Simulation summary

When yttrium mononitride [P4/nmm] is calculated with WC, the volume is 15 Å³ per atom. In experiments on YN (Fm-3m), the volume is 14.65 Å³/atom (diffraction). We ran PBE+U on K3LiMn2F8 [P-3m1] and found that its largest spin moment on one atom is 4.610 μB.